DFT results

antifluorite lithium selenide; PET-OMAD-S (machine-learned potential); arithmetic mean of the Voigt and Reuss shear moduli 23.86 GPa; Young's modulus (Voigt–Reuss–Hill average) 57.94 GPa; elastic modulus C11 63.38 GPa; elastic modulus C12 18.98 GPa; elastic modulus C44 25.03 GPa; maximum zone-centre vibrational frequency of the computational cell 445.6 cm^-1
AlBN2 (space group P-4m2, tetragonal), +1% biaxial strain in the (110) plane; DFT-PBEsol; unit-cell edge length a 2.797 angstrom; unit cell dimension c 4.170 angstrom; calculated density 3.351 g/cm3; average nearest-neighbor distance 1.699 angstrom; distance from aluminum to the closest atom in its first coordination shell 1.851 angstrom; maximum first-shell Al–neighbour separation r_max 1.851 angstrom
germania (space group I41/amd, tetragonal); DFT-PBEsol; arithmetic mean of the Voigt and Reuss shear moduli 89.20 GPa; Young's modulus (Voigt–Reuss–Hill average) 230.1 GPa; ΔE relative to the rutile structure 73.02 meV/atom; ν (Hill average) 0.290; longitudinal wave velocity of the polycrystalline aggregate 7.396 km s⁻¹; vs lab value: GeO2 (amorphous): Poisson's ratio = 0.192, longitudinal speed of sound = 3.61 km/s (290 K); GeO2 (amorphous, glass): Young's modulus = 43.3 GPa; GeO2 (tetragonal, P42/mnm): shear modulus = 150 GPa (isotropic average)
antifluorite lithium sulfide (space group Fm-3m, cubic); DFT-PBEsol (remark: without LO-TO splitting); top zone-centre optical mode 388 cm^-1; vs lab value: highest zone-centre phonon = 373 cm⁻¹ (powder, Raman spectroscopy)
Rb (space group Im-3m), +0.8% biaxial strain in the (001) plane; DFT-PBEsol; density of states N(E) averaged over approximately EF ± 0.2 eV 0.889 states/eV per atom; mean Fermi speed 7.311 10⁵ m/s; Drude ħω_p (rms average over x, y and z) 3.797 eV; ħω_p,ab 3.800 eV; ωp ∥ c 3.789 eV; (ρλ)_avg over directions 24.92 10⁻¹⁶ Ω m²; vs lab value: unstrained Rb (Im-3m): plasma energy = 3.65 eV (from optical plasma edge, core polarisation neglected)
alpha-zirconium, at 3 GPa; PET-OMAD-S (machine-learned potential); B0 97 GPa; vs lab value: Zr (P63/mmc) at ambient pressure: bulk modulus = 89.24 GPa (298 K)
griceite (lithium fluoride); GW (G0W0@PBE); calculated direct band gap 13.55 eV; vs lab value: band gap = 13.7 eV (single crystal, direct)
LuTl3 (space group Pm-3m); PET-OMAD-S (machine-learned potential); arithmetic mean of the Voigt and Reuss shear moduli 9.31 GPa; Young's modulus (Voigt–Reuss–Hill average) 26.12 GPa; elastic modulus C11 49.46 GPa; elastic modulus C12 43.04 GPa; elastic modulus C44 18.29 GPa; ν (Hill average) 0.404
LaRhGa3 (space group I4mm); DFT-PBEsol; lowest Γ-point phonon frequency excluding acoustic modes (imaginary reported as negative) 68.12 cm^-1; ρab (phonon-limited, 300 K) 28.89 μΩ·cm; phonon resistivity ρph parallel to c at T = 300 K 52.25 μΩ·cm; λe-ph 0.730; conduction-electron mean free path at 300 K 4.074 nm
zinc blende Sn0.5Si0.5; DFT-PBEsol; B0 61 GPa
Zn2STe (space group P-4m2); DFT (LDA); directionally averaged hole effective mass (harmonic mean) 0.223 m₀
tetra-auricupride (AuCu); MS2; density of states N(E) averaged over approximately EF ± 0.2 eV 0.308 states/eV per atom; mean Fermi speed 10.86 10⁵ m/s
rock salt indium monotelluride, -2% biaxial strain in the (111) plane; DFT-PBEsol (remark: doubtful); strain energy per atom 4.722 meV/atom
Ti4C3N (space group Pm-3m, cubic); PET-OMAD-S (machine-learned potential); B0 262 GPa
TiNb3 (space group P4/mmm, tetragonal); PET-MAD-S 1.6 (machine-learned potential) (remark: without LO-TO splitting); top zone-centre optical mode 221 cm^-1
zinc-blende BeS (space group F-43m); PBEsol on HSE06 bands+SOC; directionally averaged electron mobility at 300 K 564.5 cm²/Vs; μh (300 K, directional average) 153.2 cm²/Vs